DFT results

GdIr₂ (space group Fd3̄m)
functional: r²SCAN
volume per atom: 18.1 Å³/atom
measured: volume = 17.93 Å³/atom (diffraction)

cubic zirconium tungstate (space group P2₁3)
functional: r²SCAN
E_form: -2.64 eV atom⁻¹

thallium arsenic selenide (Tl₃AsSe₃) (space group R3m)
functional: revPBE
remark: it relaxed far from the starting structure
isotropic modulus of rigidity: 1.00 GPa
isotropic modulus of elasticity E: 2.66 GPa
polycrystalline Poisson's ratio ν: 0.328
elastic tensor component C11: 6.5 GPa
elastic tensor component C12: 2.2 GPa
elastic tensor component C13: 1.9 GPa
measured: C11 = 33.9 GPa (acoustic velocity)

dysprosium(III) sulfide (Dy₂S₃) (space group Pnma), with r2SCAN cell and atomic positions
functional: CAM-B3LYP
remark: 4f levels left out
calculated band gap Eg: 4.23 eV
measured: band gap = 1.77 eV (orthorhombic)

orthorhombic OsB2 (space group Pmmn)
functional: PBEsol, Reuss's bound at 300 K, on the crystal relaxed again in that
bulk modulus K: 314 GPa
measured: bulk modulus = 343 GPa (equation of state)

M'-yttrium tantalate
functional: GGA-PBEsol
calculated band gap Eg: 4.02 eV
measured: band gap = 5.1 eV (powder, absorption edge and luminescence excitation)

LaFe4Sb12 (space group Im-3)
functional: rVV10
longitudinal sound velocity: 4.49 km s⁻¹
S-wave velocity VS: 2.66 km s⁻¹
θ_Debye: 304 K
measured: longitudinal speed of sound = 4.6 km/s (skutterudite, 298 K, 99% dense), transverse speed of sound = 2.71 km/s (skutterudite, 298 K, 99% dense), Debye temperature = 315 K (skutterudite, 298 K, from elastic constants, 99% dense)

BaSO4 (space group Pnma)
functional: optB86b-vdW
elastic tensor component C33: 111 GPa
elastic tensor component C44: 7.3 GPa
elastic tensor component C66: 26.4 GPa

manganese phosphorus triselenide (MnPSe₃) (space group R3̄)
functional: vdW-DF-cx
E_form: -0.23 eV atom⁻¹

orthorhombic lanthanum ferrite (space group Pnma)
functional: B3LYP
cell length a: 5.662 Å
lattice parameter b: 7.922 Å
c: 5.583 Å
measured: a = 5.56, b = 7.845, c = 5.544 Å (powder, X-ray diffraction, on the paper's own axes)

InPS4 (space group I-4), on the r2SCAN structure
functional: G0W0 from PBE
calculated direct gap Eg^dir: 3.87 eV
measured: band gap = 3.44 eV

spinel magnesium chromite
functional: r²SCAN
E_form: -2.64 eV atom⁻¹
measured: formation enthalpy = -1784.1 kJ/mol, or -2.6415 eV/atom (298 K)

Ruddlesden-Popper strontium orthotitanate (space group I4/mmm)
functional: r²SCAN
remark: of the electrons alone, at long wavelengths
real part of the refractive index: 2.13
Δn: 0.0529

orthorhombic samarium chromite
functional: r²SCAN+U
remark: in its own antiferromagnetic order; 4f moments left out
net magnetization: 0.00 Bohr magnetons per atom

zero-dimensional perovskite tetracesium lead hexabromide
functional: HSE
calculated band gap Eg: 4.79 eV
measured: optical gap = 3.94 eV (single crystal, 295 K, optical absorption)

tetraberyllium boride (Be₄B) (space group P4/nmm)
functional: HSE06+D3
elastic tensor component C33: 352 GPa
elastic tensor component C44: 201 GPa
elastic tensor component C66: 129 GPa

spinel mercury chromium sulfide
functional: RPBE
volume per atom: 20.4 Å³/atom

chalcopyrite AgFeSe₂ (space group I4̄2d)
functional: revPBE+D3
remark: in its own antiferromagnetic order
net magnetization: 0.00 Bohr magnetons per atom

CaSnSiO₅ (space group C2/c)
functional: HSEsol
calculated direct gap Eg^dir: 5.57 eV

beta-gallium(II) sulfide, at the r2SCAN+rVV10 geometry
functional: r²SCAN+rVV10 with independent particles and HSE06's gap, at long wavelengths
real part of the refractive index: 2.48
Δn: 0.0485
measured: refractive index = 2.715 (at 633 nm)

diamond-cubic germanium
functional: r²SCAN+D3
remark: of the electrons alone, at long wavelengths
real part of the refractive index: 4.11
Δn: 0.000
measured: refractive index = 4.0032 (infrared material)

Ba₂BiInSe₅ (space group Cmc2₁)
functional: vdW-DF-cx
E_form: -1.26 eV atom⁻¹

rutile nickel fluoride (space group P4₂/mnm)
functional: optB86b-vdW
bulk modulus K: 118 GPa
measured: bulk modulus = 120.71 GPa (rutile, 300 K, adiabatic, Hill average from single-crystal elastic constants, ultrasonic pulse)

magnesium metasilicate ilmenite
functional: HSE06+D3
calculated direct gap Eg^dir: 8.61 eV
measured: MgSiO3 (enstatite, Pbca): band gap = 8.8 eV (300 K, normal-incidence specular reflectance)